Sr9Te2SeC9 in No. 189 by SCAN+rVV10 -> mh* (harmonic average over directions) 0.658 mₑ
MoCu2B4 in No. 71 by DFT (r2SCAN) -> largest Cu–ligand distance in the first coordination shell 2.320 Å
CdAuP in No. 194 by BLYP -> V/N 23 A^3/atom
germanium carbide in No. 115 by HSEsol -> electronic DOS in a window of about ±0.2 eV centered on the Fermi energy 0.073 states/eV per atom
C24H12 in P21/c by DFT-LDA -> calculated direct band gap 2.493 eV [measured: C24H12 (P21/c): optical gap = 2.8 eV (film, 100 nm, electron energy-loss spectroscopy)]
tin(IV) sulfide, free-standing 2D crystal, biaxial strain ε∥ = -1.2% by DFT (r2SCAN) (remark: without LO-TO splitting) -> highest optical phonon frequency at Γ 370 1/cm
Y4Ni4Ga in No. 12 by DFT (r2SCAN) -> heat of formation -0.5 eV per atom
Pb2SnZnTe4 in No. 6 by r²SCANh -> calculated band-gap energy 1.5 eV
La2ScAlO6 in No. 87 by DFT (r2SCAN) -> V/N 12 A^3/atom
ScGe2SbTe5 in P3m1, at 2 GPa by r²SCAN0 (remark: doubtful) -> calculated direct band gap 1.046 eV
Pb4Sn3S7 in No. 44, ε_[100] = -3%, uniaxial by hybrid DFT (HSE06) -> E_strain 6.429 meV atom⁻¹, uniaxial stress (+ tensile, − compressive) -2.138 GPa
oxygen in No. 92, under 6 GPa by PBEsol+D3 -> largest on-site spin moment 0.972 Bohr magnetons